Formula; Space group; Case; Method; Result; measured
8H-ZnS; -; ε_biax = -0.8% in the (112̄0) plane; Stillinger-Weber (force field); mean atomic volume 19.6 Å³/atom; unstrained ZnS (8-layer polytype, P63mc): volume 19.71 Å³/atom (diffraction)
NaLi₅Cl₃Br₃; P1; -; r2SCAN; "maximum zone-centre vibrational frequency of the computational cell 368.2 1/cm; Li₂ClBr–Na₂ClBr mixing energy (P4̄m2 endmembers as reference) 4.894 meV per atom"; -